* CaO12Pb2SrTi4 (No. 139), same cell size and shape as Ba2SrCaTi4O12: PBE0 calculated energy gap 4.0 eV
* AlBNAs (R3m), -2.25% biaxial strain in the (10-10) plane, other dimensions held: DFT (PBEsol) calculated energy gap 0.0 eV
* In2Al2AsPSb2 (Pmm2): PBE0 calculated energy gap 1.4 eV
* AsNa3Se3 (No. 198), +2.4% biaxial strain in (001), no Poisson relaxation: HSE03 (remark: doubtful: the k-points may have missed a band edge, or a crossing of bands) calculated energy gap 2.7 eV
* stannite Cu2HgGeS4 (I-42m), +2.25% uniaxial strain along [110]: RPBE+D3 (remark: doubtful: the gap is so narrow that the bands may be crossed or inverted) calculated energy gap 0.0 eV [experiment: unstrained Cu2HgGeS4 (high-temperature orthorhombic, Pmn21): band gap = 1.6 eV]
* spinel magnesium thioaluminate, ε_biax = +1% in the (001) plane: HSE06 hybrid DFT calculated energy gap 3.4 eV [experiment: unstrained MgAl2S4 (Pnma): band gap = 4.14 eV (single crystal, 300 K, optical energy gap)]
* F2OSr2 (No. 65): DFT (PBEsol) calculated energy gap 2.8 eV
* Ba2O6TiZr (No. 225): HSEsol calculated energy gap 3.7 eV [experiment: Ba2O6TiZr (alloy, Pm-3m): band gap = 3.3 eV (diffuse reflectance)]
* BaO8P2Sn (No. 12), -4.5% strain along the [010] axis, no transverse cell relaxation: HSE06 hybrid DFT calculated energy gap 5.9 eV [experiment: unstrained BaO8P2Sn (C2/m): optical gap = 3.65 eV (UV absorption edge, UV-Vis absorption)]
* YAlN2 (R-3m): HSE06 hybrid DFT calculated energy gap 1.8 eV
* defect chalcopyrite zinc thiogallate, ε_[100] = -1%, uniaxial: HSE06@PBE calculated energy gap 3.5 eV
* HfS6Zr2 (No. 164): HSE06@PBE calculated energy gap 1.9 eV